Calculated properties

Formula  Symmetry  System  Method  Result  measured
NaLaZn2Cd2P4  #6  -  PBEsol  computed lowest direct bandgap 0.711 eV  -
cubic diamond (C)  -  -  PBE  computed lowest direct bandgap 5.627 eV  smallest direct gap 7.4 eV (diamond, 300 K)
In4GaAlN6  #8  -  PBEsol  computed lowest direct bandgap 0.239 eV  -
CdSnO2  #129  keeping the MgSnO2 lattice  r2SCAN+rVV10  computed lowest direct bandgap 0.842 eV  -
CdZnAl4O8  #216  under 20 GPa  PBEsol0  computed lowest direct bandgap 6.263 eV  -
NiAs-type BaO  #194  -  GW (G0W0 from PBE)  computed lowest direct bandgap 3.620 eV  BaO (NaCl type, Fm-3m): smallest direct gap 3.98 eV (single crystal, 2 K, direct gap at X point)
Sb4SSe2Te3  -  sheet  revPBE+D3(BJ)  computed lowest direct bandgap 0.976 eV  -
4H-SiC  -  +2.4% uniaxial deformation along [1-100], cell otherwise fixed  HSE06  computed lowest direct bandgap 4.324 eV  unstrained SiC (cubic, F-43m): smallest direct gap 6.0 eV (300 K)
Ga2AlBAs4  Cm  -  PBEsol  computed lowest direct bandgap 0.582 eV  -
ZrGeO4  P-4m2  on the lattice of ZrTiO4  PBEsol  computed lowest direct bandgap 0.860 eV  -
Ga4PAsSb2  #8  (001) in-plane biaxial strain of -3%  PBE0  computed lowest direct bandgap 1.386 eV  -
BaPbZr2O6  #25  uniaxially strained by +1% along [001]  PBE0@PBE  computed lowest direct bandgap 5.773 eV  -
Mg4PCl5  #189  -  PBE0@PBE  computed lowest direct bandgap 4.410 eV  -
Sn3GeSi2N8  #44  under +1.12% shear between [001] and [010]  HSE06@PBE  computed lowest direct bandgap 2.044 eV  -
GeS  #62  keeping the GeSe lattice  rev-vdW-DF2  computed lowest direct bandgap 1.490 eV  unstrained GeS (Pnma): smallest direct gap 1.6 eV (single crystal, room-temperature absorption)
Li3Bi  #194  -  PBEsol  computed lowest direct bandgap 0.806 eV  -
ordered Rb0.5K0.5Cl  #123  +1.5% uniaxial deformation along [100], cell otherwise fixed  HSE06  computed lowest direct bandgap 6.141 eV  -
ordered Ga0.75Al0.25P  #38  +2% (001) biaxial strain, out-of-plane dimension fixed  PBE0@PBE  computed lowest direct bandgap 2.845 eV  -
ordered Hf0.25Ti0.75O2  #10  -  HSE06  computed lowest direct bandgap 3.537 eV  -
P-AuBr  -  uniaxially strained by -2.25% along [100]  r2SCAN+rVV10  computed lowest direct bandgap 1.726 eV  -
Cs2AgScF6  #225  -  PBEsol  computed lowest direct bandgap 3.758 eV  -
zinc-blende AlP  F-43m  -2.4% biaxial strain in the (110) plane  PBE  computed lowest direct bandgap 3.087 eV  unstrained AlP (F-43m): smallest direct gap 3.62 eV (experimental value from Madelung's handbook)
t-Se  -  -  LDA  computed lowest direct bandgap 0.933 eV  smallest direct gap 1.95 eV (at an unstated temperature)
ZnTe  #216  under 3 GPa  PBE  computed lowest direct bandgap 1.351 eV  ZnTe (F-43m) at ambient pressure: band gap 2.26 eV (298 K)
SrMg2N2  #99  -1.5% uniaxial deformation along [100], cell otherwise fixed  LDA  computed lowest direct bandgap 1.422 eV  -
SrFe2P4O14  #2  AFM, alternating (001) planes  PBEsol0  computed lowest direct bandgap 4.589 eV; largest local spin magnetic moment μ_spin 4.091 Bohr magnetons  -
In3P2As  P3m1  -  r²SCAN  computed lowest direct bandgap 0.611 eV  -
AgTaO3  #167  +1.5% uniaxial deformation along [0001], cell otherwise fixed  HSE06  computed lowest direct bandgap 3.256 eV  -
Ga3AlO6  Cm  -3.6% uniaxial strain along [010]  GLLB-SC  computed lowest direct bandgap 5.113 eV  Al0.5Ga1.5O3 (alloy, monoclinic beta, C2/m): band gap 5.15 eV (film, XPS energy loss onset)
ordered AlSe0.5S0.5  -  sheet, keeping the Ga2SeS lattice  HSE06  computed lowest direct bandgap 3.454 eV  -
o-HfO2  #29  under 8 GPa  HSE06  computed lowest direct bandgap 6.259 eV  HfO2 (monoclinic, P21/c) at ambient pressure: smallest direct gap 5.61 eV (powder, 300 K, diffuse reflectance)
LiPF6  #148  (0001) in-plane biaxial strain of +3%  GW (G0W0 from PBEsol)  computed lowest direct bandgap 12.60 eV  -